Computed values

According to PET-OMAD-S (machine-learned potential), Ca₂TiSiO₆ (space group P4/mmm) (P4/mmm-ordered, unlike-pair fraction 33%) has a configurational energy (Fm3̄m ordering taken as zero) of 56.41 meV/atom.

At the vdW-DF2 level, MgLa2TiO6 (space group P21/c) (at 9 GPa) shows an electron band mass of 2.12 m_e.

At the GGA-PBE level, rock-salt NbC (space group Fm-3m) (+0.75% biaxial strain in the (001) plane) shows a density of states N(E) averaged over approximately EF ± 0.2 eV of 0.377 states/eV per atom, a mean Fermi velocity ⟨vF⟩ of 7.938 10⁵ m/s, an energy relative to the unstrained structure of 2.382 meV/atom and an average in-plane stress (tensile positive) of 5.357 GPa.

According to DFT-LDA, TaSi4C5 (space group R3m) has a density of states N(E) averaged over approximately EF ± 0.2 eV of 0.284 states/eV per atom.

According to GGA-PBE, ordered GeS₀.₅Se₀.₅ (space group R3̄m) (under 4 GPa pressure) has a wavenumber of the lowest-lying optical phonon at the Brillouin zone centre (negative if imaginary) of -70.57 cm⁻¹.

According to DFT-LDA, carbon (space group Fd3̄m) (+2% biaxial strain in (001), no Poisson relaxation) has an energy relative to the unstrained structure of 15.95 meV/atom and an average in-plane stress (tensile positive) of 22.21 GPa.

According to GFN1-xTB (tight binding), ordered Ga₁.₅Al₀.₅O₃ (space group Cm) (-1.5% (001) biaxial strain) has an energy relative to the unstrained structure of 4.066 meV/atom and an average in-plane stress (tensile positive) of -4.002 GPa.

According to GW (G₀W₀@PBE), AlInO3 (space group R3c) has a calculated band gap of 4.40 eV.

According to RPBE, rhombohedral germanium(II) telluride has a V/N of 29.3 Å³ per atom. When GeTe (Fm-3m) is measured, the volume is 26.81 Å³/atom (diffraction).

At the GGA-PBE level, In5AlP2As4 (space group Pm) (-0.8% biaxial strain in the (001) plane) shows a V/N of 27.1 Å³ per atom.

At the GFN1-xTB (tight binding) level, ordered InP₀.₅As₀.₅ (space group P3m1) shows a V/N of 27.2 Å³ per atom.

According to HSE06@PBE, Cs2SnZnBr6 (space group I4/m) has a calculated minimum direct band gap of 2.598 eV.